Within HSE06+D3, AlSCl (P3m1) (+1.5% uniaxial strain along [1-100], other dimensions held) is found to have a theoretical band gap Eg of 4.89 eV.
Within vdW-DF-C09, Li4AgCl5 (R3m, No. 160) is found to have a conduction-band effective mass of 0.72 m₀.
Y6MoO12 (R-3) (+1.5% uniaxial strain along [11-20]) was studied in DFT-LDA, where its theoretical band gap Eg equals 2.30 eV.
GaAlNP (P3m1, No. 156) was studied in MACE-MPA-0+D3(BJ) (machine-learned potential), where its lowest zone-center optical phonon frequency (negative if imaginary) equals 114.3 1/cm.
Within PBEsol+DMFT, PdPtS4Cl4 (P-1) is found to have a largest local d moment surviving at long times in the paramagnet of 0.000 μ_B and a largest instantaneous d-electron local moment of 0.959 μ_B.
Hf2N (P-3m1) was studied in DFT-LDA, where its density of states within about 0.2 eV of the Fermi energy equals 0.834 states/eV per atom and its average vF equals 3.009 10⁵ m/s.
Within optPBE-vdW, BaSr2Tl3S3Cl3 (Cm, No. 8) is found to have an orientationally averaged effective hole mass (harmonic average) of 1.047 m₀ and a mixing energy relative to SrTlSCl and BaTlSCl in the R3m structure of -0.069 meV atom⁻¹.
SrZnAsI (R-3m, No. 166) was studied in HISS, where its theoretical direct band gap equals 1.517 eV.
Within PET-OMat-S (machine-learned potential), HfTi5W2Zn4 (I4/mmm, No. 139) (remark: without LO-TO splitting) is found to have a highest phonon wavenumber at q = 0 (without LO–TO splitting) of 274 1/cm.
Pt3SSe2Te3 (P3m1, No. 156) was studied in HSE (remark: doubtful: it includes the strain energy of another functional's geometry), where its heat of formation equals -0.38 eV per atom.
ScGaAl2N4 (P3m1, No. 156) (under 6 GPa) was studied in HSE06+BSE, where its binding energy of the lowest zero-momentum exciton equals 0.356 eV, its first bright exciton energy EX equals 3.933 eV and its refractive index n at 589 nm with electron-hole interaction equals 2.406.
Experimentally, SrZrO3 (Pnma) has a volume of 13.79 Å³/atom (diffraction). SrZrO3 (strontium zirconium trioxide) (R-3c, No. 167) was studied in GGA-PBEsol, where its V/N equals 13.7 A^3/atom.